DFT results

compound	space group	system	method	remark	result	lab value
SrIrNiSb2	-	thin film exposing the (100) face, about 11 Å thick (on the ordered crystal's own axes), with Co for the outermost Ir	DFT-PBEsol	-	net spin moment 0.1 μB per atom	-
tellurium trioxide	No. 182	substitutional Ta on the Te site, 1 in 12	hybrid DFT (HSE06)	doubtful: the run may have ended in a false, metastable or unconverged electronic or spin state	calculated maximum gap around the Fermi energy 1.730 eV; calculated energy separation between the highest filled and lowest empty states 0.000 eV	undoped TeO3 (R-3c): optical gap = 3.1 eV (at an unstated temperature, by diffuse reflectance)
fluorite-type PtSn2	Fm-3m	Ga substituting for Pt, 1 in 8	hybrid DFT (HSE06)	doubtful	DOS near EF (about ±0.4 eV) 0.361 states/eV per atom	-
Sr4MgZn3	No. 25	substitutional Zr on the Sr site (next to 7 Zn), 1 in 16	DFT (r2SCAN)	-	DOS near EF (about ±0.4 eV) 0.854 states/eV per atom	-
LuWO4Cl	P-1	neutral Cl vacancy, 42-atom cell, from the pure elements	hybrid DFT (HSE06)	doubtful: it includes the strain energy of another functional's geometry	E_f 3.5 eV	-
Ti4CrN4	No. 87	-	hybrid DFT (HSE06)	doubtful: it includes the strain energy of another functional's geometry	heat of formation -1.5 eV/atom	-
CaHgSn	-	thin film exposing the (10-10) face, about 8 Å thick, with Cd for the outermost Hg	DFT (r2SCAN)	-	work function Φ 4.1 eV	-
SrPd2P4	-	thin film exposing the (100) face, about 10 Å thick (on the ordered crystal's own axes), with Sb for the outermost P	DFT (r2SCAN)	-	calculated electronic band gap 0.0 eV	-